Computed values

hybrid DFT (HSE06) gives CaYCo2Si (Imm2) a formation energy of -0.1 eV per atom.

DFT (r2SCAN) predicts that In2AlSb3 (I4/mmm) (+1.5% strain applied along the [110] axis) has a lattice constant a of 4.249 Å, a lattice constant c of 17.88 Å, a density of 6.401 g/cm³, a mean distance to the nearest neighbour of 2.913 Å, a shortest distance from In to its first shell of neighbours of 2.982 Å and a longest distance from In to its first shell of neighbours of 3.072 Å.

hybrid DFT (HSE06) predicts that HfPd2Se6 (C2/m) (in the PtPd2Se6 lattice) has a calculated band gap of 0.0 eV.

hybrid DFT (HSE06) predicts that Ag2VPO6 (C2/m) has a volume of 13 Å³ per atom. When it is measured, the volume is 12.33 Å³/atom (diffraction).

optB86b-vdW predicts that Nb3W2Mo4 (P-3m1) (remark: doubtful: it includes the strain energy of another functional's geometry) has a formation energy of -0.1 eV per atom.

LDA (VWN) predicts that Sr2Sc2O5 (P4/mmm) has an electron effective mass of 0.75 electron masses.

PBEsol+DMFT gives ordered W0.25Mo0.75SSe0.5Te0.5 (P3m1) (P3m1 ordering, 8% unlike pairs) a largest lasting moment of a d shell in the paramagnet of 0.058 μB, a largest instantaneous moment of a d shell of 1.761 μB and a mass enhancement of the quasiparticles of 1.085.

DFT (r2SCAN) predicts that YAg2Pb2 (I4/mmm) has a density of states within about 0.2 eV of the Fermi level of 0.309 states/eV per atom, a shear modulus (Hill average) of 11.82 GPa, a Young's modulus (Hill average) of 33.37 GPa, an elastic constant C11 of 74.57 GPa, an elastic constant C12 of 55.67 GPa and an elastic constant C13 of 54.43 GPa.

DFT (r2SCAN) gives Hf3IrPdIn3 (P-6) (under biaxial strain of -2% in the (11-20) plane) a lattice constant c of 3.247 Å, a density of 12.57 g/cm³, a mean distance to the nearest neighbour of 2.784 Å, a shortest distance from Ir to its first shell of neighbours of 2.699 Å, a longest distance from Ir to its first shell of neighbours of 3.247 Å and a strain normal to the (11-20) plane of 1.990 %.

TM predicts that V (vanadium) (Im-3m) (under biaxial strain of +2% in the (111) plane) has a volume of 13 Å³ per atom. Experiment gives unstrained V (Im-3m) a volume of 13.85 Å³/atom (300 K, diffraction).

EV93 gives Zn3PbTe4 (P-43m) a mean electronic relative permittivity of 8.840, a long-wavelength refractive index (mean over directions) of 2.973 and a birefringence (extraordinary less ordinary index) of 0.000.

RPA@PBEsol predicts that TiW2CrN4 (P3m1) (P3m1 ordering, 14% unlike pairs) (remark: doubtful: it includes the strain energy of another functional's geometry) has a formation energy of -0.6 eV per atom.

r²SCAN0 gives chalcopyrite silver gallium telluride (under biaxial strain of +1.5% in the (001) plane) a calculated band gap of 2.0 eV. In experiments on unstrained AgGaTe2 (chalcopyrite, I-42d), the band gap is 1.32 eV (298 K, direct).

DFT (PBEsol) predicts that Zr2RuGe2 (P4/mbm) (-1% strain applied along the [110] axis) has a density of states within about 0.2 eV of the Fermi level of 0.331 states/eV per atom, an energy relative to the unstrained cell of 1.449 meV/atom and a uniaxial stress, positive in tension of -2.755 GPa.

DFT (PBEsol) gives Cu7S5SeTe (R3m) (at p = 3 GPa) a volume of 18 Å³ per atom.

DFT (PBEsol) predicts that Ca2YS3 (P-3m1) has a formation energy of -2.2 eV per atom.

LDA+U predicts that NiPt3O8 (P-3m1) has a hole mass (harmonic mean over directions) of 2.233 m_e.

DFT (PBEsol) gives BiAlB2O6 (C2) (+3.38% shear strain between [100] and [010]) (remark: doubtful) a hole mass (harmonic mean over directions) of 2.041 m_e.

MACE-MPA-0 (machine-learned potential) predicts that TaTi7N4 (P3m1) has a formation energy of -1.3 eV per atom.

DFT (r2SCAN) gives ZrSn2O6 (P-31m) a lattice constant a of 5.276 Å, a lattice constant c of 4.580 Å, a density of 6.387 g/cm³ and a mean distance to the nearest neighbour of 2.078 Å.

DFT (r2SCAN) predicts that Zr4CoSe8 (C2/m) has a mean distance from the Zr site to its 6 nearest neighbours of 2.705 Å.

rVV10 gives C4H20B4Br2N2O6 (P-1) (at p = 3 GPa) a bulk modulus of 33 GPa.

SevenNet-l3i5 (machine-learned potential) predicts that ordered TiTe0.5Se0.5 (P-6m2) has a formation energy of -0.9 eV per atom.

DFT (r2SCAN) gives ordered ZrV2MoSi1.5Ge0.5 (C2) a formation energy of -0.4 eV per atom.

DFT (r2SCAN) gives SrMnAs (P4/nmm) (at p = 4.5 GPa) (remark: doubtful: the cell isn't fully relaxed) a magnetic moment of 0.9 μB per atom.

r²SCAN+rVV10 predicts that PbSrPBr (R3m) has a calculated smallest direct gap of 1.706 eV.

rev-vdW-DF2 gives BaSrZrTiO6 (F-43m) a volume of 14 Å³ per atom.

hybrid DFT (HSE06) predicts that Fe6SiC2F6 (P-31m) has a magnetic moment of 1.3 μB per atom.

SCAN gives BaMoO4 (I41/a) (at 16 GPa) an electron effective mass of 1.99 electron masses.

MS2 predicts that Mg2SiO4 (magnesium orthosilicate) (P-3m1) (under biaxial strain of -0.8% in the (0001) plane) has a hole mass (harmonic mean over directions) of 3.344 m_e, an energy relative to the unstrained cell of 1.219 meV/atom and a mean in-plane stress, positive in tension of -2.039 GPa.

DFT (r2SCAN) predicts that CaAgGa6 (P4/mmm) (at p = 5 GPa) has a volume of 18 Å³ per atom.

DFT (r2SCAN) gives VZr2NbO8 (Cmm2) a density of 5.252 g/cm³, a mean distance to the nearest neighbour of 2.007 Å, a lattice constant a of 6.723 Å, a lattice constant b of 6.783 Å, a lattice constant c of 6.300 Å and a mean distance from the Zr site to its 6 nearest neighbours of 2.100 Å.